First-principles data

* InSbTe3 (R3m, rhombohedral), freestanding sheet, 1L: PBE+D4 (remark: doubtful) E_vac − E_VBM 4.78 eV
* SiGe (P3m1, trigonal), (11-20) slab, 7.9 Å film with H-terminated surfaces: DFT-LDA E_vac − E_VBM 4.70 eV
* SnSiO4 (I-4, tetragonal), (100) slab, 13.1 Å thick layer: HSEsol E_vac − E_VBM 9.34 eV
* SnSSe (P63mc), sheet, 4 layers: HSEsol (remark: doubtful) E_vac − E_VBM 6.91 eV
* W3MoP4Br4, freestanding sheet: PW91 (remark: doubtful) E_vac − E_VBM 3.34 eV
* Sn2F3I (Cmcm), (110) surface, 8.1 Å film: DFT (r2SCAN) E_vac − E_VBM 5.69 eV
* MoWS3Se (Cm, monoclinic), freestanding sheet, 3L: DFT (PBE) (remark: doubtful) E_vac − E_VBM 5.50 eV
* GeSiN2O (P21), (100) surface, 4.8 Å film: DFT (PBEsol) E_vac − E_VBM 6.93 eV
* ZnSn3O4 (I4mm), sheet, 3 layers: PBE+D3(BJ) (remark: doubtful) E_vac − E_VBM 5.08 eV
* Nb2O5 (Pmmn), (010) surface, 19.3 Å film: PBE0@PBE E_vac − E_VBM 7.40 eV [experiment: Nb2O5 (phase not stated): ionisation energy = 7.79 eV]
* YSc2N3, (110) film, about 9 Å thick ({100} on the underlying cubic axes), with In for the outermost Y: DFT (PBEsol) E_vac − E_VBM 4.21 eV
* HfZrSe2S2, sheet: hybrid DFT (HSE06) E_vac − E_VBM 6.24 eV
* 4H-tin diselenide (P63mc, hexagonal), freestanding sheet, 1L: r2SCAN+D3(BJ) E_vac − E_VBM 6.28 eV
* galena (lead sulfide) (Fm-3m, cubic), (001) slab, 14.8 Å thick layer: hybrid DFT (HSE06) E_vac − E_VBM 4.57 eV [experiment: PbS (Fm-3m): ionisation energy = 5 eV (photoemission threshold)]
* Ga3Se2S, freestanding sheet: DFT (PBE) E_vac − E_VBM 5.95 eV
* gold(I) bromide (P42/ncm, tetragonal), freestanding sheet, 3L: HSE06@PBE E_vac − E_VBM 5.75 eV
* LiAlS2 (R3m), (11-20) surface, 5.6 Å film: vdW-DF-cx E_vac − E_VBM 6.07 eV
* La2ScInO6 (P21/c), (010) surface, 5.9 Å film: DFT (PBEsol) E_vac − E_VBM 5.39 eV
* Al2InP3 (P3m1, trigonal), (11-20) slab, 7.9 Å thick layer: DFT (PBE) E_vac − E_VBM 5.60 eV
* chalcopyrite AgGaS2 (I-42d), (110) surface, 8.2 Å film: rSCAN E_vac − E_VBM 6.26 eV
* GaIn3Se3S (Cm, monoclinic), freestanding sheet, 2L: PBE+D4 (remark: doubtful) E_vac − E_VBM 5.50 eV
* rutile tin dioxide, (100) slab, 9.5 Å thick layer: PBE+D3(BJ) E_vac − E_VBM 7.84 eV [experiment: SnO2 (rutile, P42/mnm): ionisation energy = 8.5 eV]
* LiAgTe (F-43m), (110) surface, 6.9 Å film: PBE+D3(BJ) E_vac − E_VBM 4.37 eV
* ZnK4P2 (R-3m, rhombohedral), (11-20) slab, 8.5 Å thick layer: DFT-LDA E_vac − E_VBM 2.99 eV
* hafnium oxide, thin (100)-oriented layer, roughly 8 Å in thickness, outermost O sites occupied by Se: DFT (PBE) E_vac − E_VBM 5.65 eV
* wolframite nickel tungstate, (001) slab, 4.9 Å thick layer: DFT (PBEsol) E_vac − E_VBM 6.53 eV
* PtNa2H6 (Fm-3m, cubic), (111) slab, 12.5 Å thick layer: PBE0@PBE E_vac − E_VBM 6.96 eV
* HZO (P21/m, monoclinic), (010) slab, 7.2 Å thick layer: DFT-LDA E_vac − E_VBM 6.33 eV
* zinc silicon nitride (P3m1, trigonal), (11-20) slab, 4.6 Å thick layer: PW91 E_vac − E_VBM 5.60 eV
* Sc3Y2N5 (I4/mmm, tetragonal), (110) slab, 9.3 Å thick layer: PW91 E_vac − E_VBM 2.93 eV
* 2H-tin disulfide (P-3m1, trigonal), freestanding sheet, 1L: HSEsol E_vac − E_VBM 7.38 eV [experiment: SnS2 (P-3m1): ionisation energy = 6.54 eV]
* WMoS4 (Pmma), sheet, 1 layer: TPSS E_vac − E_VBM 5.86 eV